Relaxed structures from a DFT study of interstitial Al in Bi2Se3 (R-3m)

They can include metastable forms and reference structures, such as a clean host or a free molecule. Learned potentials proposed many of the starting structures, and made any amorphous part.

A periodic cell (AlBi20Se30, charge +2, net moment 1 μB), relaxed in DD-RSH-CAM:
51
Lattice="-10.3616 3.5894 0 -4.1447 -4.7858 -9.76 -6.217 -5.9823 9.76" pbc="T T T"
Bi -12.397 -2.418 -7.728
Bi -8.284 -2.37 -7.698
Se -14.507 -3.606 -6.24
Se -10.394 -3.561 -6.212
Se -6.212 -3.577 -6.192
Se -12.426 -0.027 -6.238
Se -2.067 -1.65 -3.547
Se -16.562 -4.774 -3.38
Se -12.439 -4.786 -3.398
Se -8.286 -4.768 -3.395
Se -14.534 -1.227 -3.391
Se -10.352 -1.228 -3.38
Se -6.221 -1.21 -3.41
Bi -18.607 -5.982 -1.858
Bi -14.51 -5.949 -1.864
Bi -10.333 -5.936 -1.886
Bi -12.446 -2.396 -1.855
Bi -8.29 -2.389 -1.856
Bi -4.176 -2.43 -1.886
Bi -6.229 -5.975 -1.848
Bi -10.357 1.136 -1.843
Se -10.48 -10.693 -0.033
Se -12.428 -7.33 -0.021
Se -4.016 0.076 -0.041
Se -16.572 -7.192 0.071
Se -8.3 -7.182 0.084
Se -14.515 -3.584 0.09
Se -10.371 -3.594 0.056
Se -6.205 -3.569 0.086
Se -12.445 -0.001 0.103
Se -8.271 0.003 0.072
Bi -8.282 -4.797 1.882
Bi -10.382 -1.193 1.933
Bi -10.333 -8.383 2.047
Bi -16.578 -4.818 1.96
Bi -12.446 -4.731 2.029
Bi -14.517 -1.188 1.963
Bi -6.236 -1.222 2.025
Bi -2.075 -1.221 2.06
Se -14.49 -5.955 3.537
Se -6.241 -5.99 3.479
Se -10.343 -5.949 3.503
Se -12.447 -2.397 3.509
Se -8.252 -2.355 3.493
Se -4.149 -2.358 3.546
Bi -8.253 -4.834 5.967
Se -10.671 -3.393 6.206
Se -5.845 -3.401 6.201
Se -14.539 -3.611 6.377
Bi -12.458 -4.772 7.878
Al -8.288 -4.788 8.87
